Calculated properties

RuPtGa2 in P4/mmm
functional: PET-MAD-S 1.6 (machine-learned potential)
formation energy: -0.5 eV per atom

MgBeSi$_{2}$P$_{4}$ in I$\bar{4}$
functional: GGA-PBEsol
formation energy: -0.4 eV per atom

MgCd$_{3}$S$_{3}$Se in P3m1, under an applied pressure of 3 GPa
functional: HSE
mean atomic volume: 24 Å³ per atom

Cs$_{3}$FCl$_{2}$ in P$\bar{3}$m1
functional: GGA-PBEsol
electron band mass: 0.40 m_e

Ga$_{4}$AlN$_{5}$ in I$\bar{4}$m2
functional: r²SCAN
remark: without LO-TO splitting
top zone-centre optical mode: 783 cm⁻¹

ZrFe4Au in F-43m, -1.5% biaxial strain in the (001) plane
functional: HISS
mean density of states in a window of roughly ±0.2 eV centred on E$_{F}$: 0.395 states/eV per atom
spin polarization near the Fermi level: 13.71 %
highest spin moment of any atom: 3.106 μB
strain-induced change in total energy: 4.130 meV/atom
avg. in-plane stress (+ = tension): -3.361 GPa

WRu$_{3}$N$_{4}$ in P3m1
functional: r²SCAN
mean density of states in a window of roughly ±0.2 eV centred on E$_{F}$: 0.514 states/eV per atom

2H-Ag, ε$_{biax}$ = -1% in the (11$\bar{2}$0) plane
functional: r²SCAN
remark: doubtful: the k-mesh, or the interpolation on it, may be too coarse
unit-cell parameter a: 2.874 Å
c-axis lattice parameter: 4.748 Å
measured: unstrained Ag (P63/mmc): a = 2.93, c = 4.79 Å (diffraction)

beryllium silver titanium selenide (BeAg2TiSe4) in I-4, #82
functional: GGA-PBEsol
bulk modulus K: 65 GPa

delafossite PdCoO$_{2}$ in R$\bar{3}$m, uniaxial strain ∥ [0001]: +1.5%, transverse dimensions constant
functional: LDA (VWN)
mean density of states in a window of roughly ±0.2 eV centred on E$_{F}$: 0.220 states/eV per atom
mean Fermi speed: 4.069 10⁵ m/s

Ca$_{4}$Ga$_{2}$Al in R$\bar{3}$m
functional: SevenNet-0 (machine-learned potential)
formation energy: -0.3 eV per atom

PbGe$_{7}$ in P$\bar{4}$m2
functional: r²SCAN
mean atomic volume: 25 Å³ per atom

NiYSe in Amm2
functional: GGA-PBEsol
polycrystalline transverse sound velocity: 2.959 km s⁻¹
θ$_{D}$ from the mean sound velocity: 377.5 K

SiN$_{2}$ in Pa$\bar{3}$, uniaxial strain ε = +1% along [111]
functional: N12
static relative permittivity: 11

TaNi$_{4}$Cu in F$\bar{4}$3m
functional: HSE
remark: doubtful: it includes the strain energy of another functional's geometry
formation energy: -0.1 eV per atom

LaLuO$_{3}$ in P6$_{3}$/mmc
functional: r2SCAN+rVV10
electron band mass: 0.44 m_e